DFT results

Ca6HfS8 in Fm-3m by r²SCAN → calculated band gap 2.70 eV
tetragonal RuCaBa2S6 in I4/m by r²SCAN → volume 24.0 Å³ per atom
monoclinic SnAg2SbSe4 in P2/m, -3.6% biaxial strain in the (001) plane, other dimensions held by PET-MAD-S 1.6 (machine-learned potential) → energy relative to the unstrained cell 27.07 meV/atom, mean in-plane stress, positive in tension -5.537 GPa
Y4Te3S4 in C2/m by r²SCAN (remark: doubtful) → hole mass (harmonic mean over directions) 0.607 m_e
TaMo7 in Immm by PET-MAD-S 1.6 (machine-learned potential) → bulk modulus 177 GPa
Ba3RhC3N3 in P63/m, at 8 GPa by HSE06 → calculated band gap 1.07 eV
tetragonal Al3NiCuPt3 in I4mm, +2% biaxial strain in the (100) plane, other dimensions held by r²SCAN → density of states within about 0.4 eV of the Fermi level 0.438 states/eV per atom, energy relative to the unstrained cell 11.94 meV/atom, mean in-plane stress, positive in tension 6.573 GPa
orthorhombic Al2YLaO6 in Imm2, at 12 GPa by LAK (remark: doubtful) → hole mass (harmonic mean over directions) 1.648 m_e
spinel Ni2GeO4 by LDA → formation energy -1.32 eV per atom
orthorhombic Mg4SSe3 in Amm2 by mTASK → hole mass (harmonic mean over directions) 0.761 m_e
monoclinic C7H8N2O2 in Cc by HSE06+D3 → volume 9.1 Å³ per atom; vs measured: volume = 9.56 Å³/atom (150 K, diffraction)
tetragonal BiSn3Cu4Ba2 in P-4m2 by PBEsol → lowest optical phonon at the zone centre (negative if imaginary) 18.61 cm⁻¹
rhombohedral VAg3Sc3Te8 in R-3m by HSE06 → volume 27.8 Å³ per atom
CoOF in P41212, on the lattice of TiOF by PBEsol → magnetic moment 0.67 μB per atom
monoclinic WMnPb2O6 in C2/m, spins parallel by HSE06 → magnetic moment 0.50 μB per atom
tetragonal Ta4Zr4TeSe3 in I4mm by r²SCAN+D3(BJ) → density 9.668 g/cm³, mean distance to the nearest neighbour 2.757 Å, lattice constant a 5.015 Å, lattice constant c 19.85 Å, mean distance from the Zr site to its first shell of neighbours 3.093 Å